First-principles data

| Formula | Space group | System | Method | Remark | Result | lab value |
|---|---|---|---|---|---|---|
| Ba2Lu2O5 | No. 12 | - | SCAN | - | electron effective mass m* 0.41 m0 | - |
| Al2SSeTe | P1 | P1 order with 52% unlike pairs | MS2 | doubtful: it includes the strain energy of another functional's geometry | ΔHf -0.85 eV atom⁻¹ | - |
| purple plague (AuAl2) | No. 225 | - | DFT-PBEsol | - | mean density of states in a window of roughly ±0.2 eV centred on EF 0.304 states/eV per atom; avg. Fermi velocity vF 10.93 10⁵ m/s; Hill shear modulus 41.84 GPa; Hill Young's modulus EH 112.0 GPa; elastic stiffness constant C11 154.8 GPa; elastic stiffness constant C12 96.00 GPa | - |
| VCo | No. 221 | +3% uniaxial deformation along [111] | DFT (LDA) | - | cell volume per atom 11.4 Å³ per atom | - |
| AcLaTl2Te3Se | No. 1 | - | PET-OMat-S (machine-learned potential) | - | ΔHf -1.23 eV atom⁻¹ | - |
| IrAlCoCu | No. 156 | - | DFT (r2SCAN) | - | ρ 11.10 g cm⁻³; average nearest-neighbor distance 2.514 Å; length of lattice vector a 2.689 Å; unit cell dimension c 8.166 Å; average distance from the Al site to its 12 nearest neighbors 2.601 Å | - |
| Y3VO6 | No. 146 | - | r2SCAN+D3(BJ)-ATM | - | cell volume per atom 13.1 Å³ per atom | - |
| RuPdAs | F-43m | - | DFT-PBEsol | - | bulk modulus B 202 GPa | - |
| Mg2As2O7 | C2/m | on the lattice of Mg2Ta2O7 | DFT (r2SCAN) | - | median optical excitation energy 10.09 eV | - |
| CsGeSbI6 | P312 | - | DFT (r2SCAN) | - | cell volume per atom 50.7 Å³ per atom | - |
| Ca2SnSe4 | No. 65 | - | evGW@r2SCAN | - | threshold energy for strong absorption (10 per micrometer) 3.182 eV; 589 nm reflectivity 19.73 %; index of refraction at 589 nm 2.595; imaginary part of the refractive index at 589 nm 0.084; index of refraction at 193 nm 2.987; imaginary part of the refractive index at 193 nm 1.827 | - |
| Sc2SSe2 | No. 160 | - | r2SCAN+D3(BJ) | - | electron effective mass m* 0.71 m0 | - |
| PtZn2Sn | No. 194 | - | DFT (r2SCAN) | doubtful: the k-mesh, or the interpolation on it, may be too coarse | mean density of states in a window of roughly ±0.2 eV centred on EF 0.211 states/eV per atom | - |
| HgAsP | No. 5 | -2.4% uniaxial deformation along [010] | DFT (r2SCAN) | - | mean density of states in a window of roughly ±0.2 eV centred on EF 0.279 states/eV per atom | - |
| Ti10ON | No. 2 | -1% uniaxial deformation along [001] | DFT (LDA) | - | mean density of states in a window of roughly ±0.4 eV centred on EF 0.908 states/eV per atom | - |
| Ti2ZnN | No. 166 | +2.4% uniaxial deformation along [1-100] | SCAN | - | mean density of states in a window of roughly ±0.2 eV centred on EF 0.574 states/eV per atom; avg. Fermi velocity vF 3.084 10⁵ m/s | - |
| Pb3Cd2S5 | I4/mmm | -1.5% biaxial strain in the (100) plane | DFT (LDA) | doubtful | electron effective mass m* 0.23 m0 | - |
| Pb2GeBeTe4 | Cmmm | - | DFT (r2SCAN) | - | ΔHf -0.08 eV atom⁻¹ | - |
| NiHf | No. 157 | - | WC | - | mean density of states in a window of roughly ±0.4 eV centred on EF 0.908 states/eV per atom | - |
| VMo5N3 | No. 156 | - | hybrid DFT (HSE06) | - | calculated E_gap 0.00 eV | - |
| LaFe3Ge2 | No. 194 | FM ordering | DFT (LDA) | - | calculated E_gap 0.00 eV | - |
| MoNi7 | No. 225 | -4.5% (001) biaxial strain, out-of-plane dimension fixed | PBEsol+DMFT | - | largest local d moment surviving at long times in the paramagnet 0.333 μB; maximum equal-time d-shell moment 1.761 μB; QP mass enhancement 1.648 | - |
| L12 MnPt3 | - | parallel spin configuration | AM05 | - | largest single-site spin moment (m_max) 3.649 μB | MnPt3 (Pm-3m): ordered moment 3.6 μB (for Mn) |
| RbIrSbO6 | No. 149 | +1.8% shear deformation between [11-20] and [0001] | DFT (r2SCAN) | - | average nearest-neighbor distance 2.055 Å; shortest Sb–neighbor distance in the first coordination shell 2.005 Å; longest Sb–X distance (X = first-shell neighbor) 2.006 Å | - |
| SrO2 | No. 15 | +0.75% shear deformation between [010] and [001] | vdW-DF-cx | doubtful: the differences between the cells may be largely numerical noise or rounding | hole effective mass mh* harmonically averaged over directions 1.742 m0 | - |
| C18H10Cl2O2S2 | No. 2 | -1.2% uniaxial deformation along [100] | HISS | - | calculated minimum direct band gap 2.250 eV | unstrained C18H10Cl2O2S2 (P-1): optical gap 2.08 eV (295 K, optical spectroscopy) |
| MoFe2Pt3 | No. 123 | - | OFR2 | - | calculated E_gap 0.00 eV | - |
| Sr3Ta2TiO9 | P-3m1 | -1.6% uniaxial strain along [11-20] | DFT (r2SCAN) | - | calculated E_gap 0.00 eV | - |
| Al3GaGe4Se4 | No. 6 | - | HSE06+D3 | - | calculated E_gap 1.31 eV | - |
| Cd2LuPt | No. 63 | - | r2SCAN+SOC | - | calculated E_gap 0.00 eV | - |
| C8H18N2O4 | C2/m | at 2 GPa | PET-OMat-S+D3(BJ) (machine-learned potential) | - | cell volume per atom 7.4 Å³ per atom | C8H18N2O4 (C2/m) at ambient pressure: volume 8.38 Å³/atom (298 K, diffraction) |
| RbLaV2O6 | No. 225 | - | hybrid DFT (HSE06) | - | calculated E_gap 0.00 eV | - |